DFT results

r2SCAN+U predicts that Mn2FeO2(AsO4) (P-1) has a theoretical minimum direct energy gap of 1.57 eV. HSE06 gives Th(SO4)(SeO4) (I-4m2) a theoretical minimum direct energy gap of 5.92 eV. HSE06 gives perovskite CaMnO3 (Pnma) a theoretical minimum direct energy gap of 2.59 eV. In experiments on it, the optical gap is 1.55 eV (at room temperature, from the onset of optical conductivity). HSE06 predicts that the cesium protactinium oxide CsPaO3 (Pm-3m) has a theoretical minimum direct energy gap of 4.93 eV.